Computed values

formula & symmetry & system & expt. & theory & remark & result \\
\hline
ordered LiTa$_{0.5}$Nb$_{0.5}$Se$_{3}$ & R3, rhombohedral & - & - & HSE06@PBE & - & computed band gap 1.14 eV \\
NiFe & Fmmm, orthorhombic & - & Fe0.5Ni0.5 (alloy, Fm-3m): saturation moment per atom 1.69 μB (experimental value quoted from Swartzendruber et al.) & PBEsol & - & magnetic moment 1.57 μB/atom \\
ordered K$_{0.5}$Na$_{1.5}$Ga$_{3}$ & I4mm, tetragonal & P = 4.5 GPa & - & r2SCAN & - & lattice constant a 5.791 Å; lattice constant c 12.89 Å; density 4.044 g/cm³; mean distance to the nearest neighbour 2.661 Å; shortest distance from Na to its first shell of neighbours 2.850 Å; longest distance from Na to its first shell of neighbours 3.491 Å \\
Cd$_{3}$Se$_{4}$ & C2/m, monoclinic & - & - & PBEsol & - & formation energy -0.38 eV/atom \\
WMoTe4 & - & sheet, -1% biaxial strain in its plane & - & PBEsol+SOC & - & work function 4.37 eV \\
SrAuAs & P6$_{3}$/mmc, hexagonal & biaxially strained by +3% in the (10$\bar{1}$0) plane & - & vdW-DF-C09 & - & volume 25.4 Å³/atom \\
TaGe & Cmmm, orthorhombic & - & - & PW91 & - & density of states within about 0.4 eV of the Fermi level 0.871 states/eV per atom \\
AlN & Fm-3m & - & AlN (P63mc): volume 10.43 Å³/atom (diffraction) & SCAN & - & volume 8.2 Å³/atom \\
Sb2O3 & Fdd2 & - & Sb2O3 (Fd-3m): volume 17.17 Å³/atom (diffraction) & PET-MAD-S 1.6 (machine-learned potential) & - & volume 21.6 Å³/atom \\
Pt$_{3}$Ta$_{2}$Se$_{8}$ & Pbam, orthorhombic & biaxially strained by -2% in the (001) plane & - & SevenNet-0+D3(BJ) (machine-learned potential) & - & volume 20.5 Å³/atom \\
Hf3TiB4 & Cmmm & - & - & MACE-MPA-0 (machine-learned potential) & - & shear modulus (Hill average) 91.60 GPa; Young's modulus (Hill average) 235.6 GPa; Poisson's ratio (Hill average) 0.286; longitudinal speed of sound in a polycrystal 5.670 km/s; transverse speed of sound in a polycrystal 3.105 km/s; elastic Debye temperature 430.9 K \\
BaSrOSe & P4/mmm, tetragonal & - & - & MACE-MPA-0+D3(BJ) (machine-learned potential) & without LO-TO splitting & highest zone-center phonon 188 cm-1 \\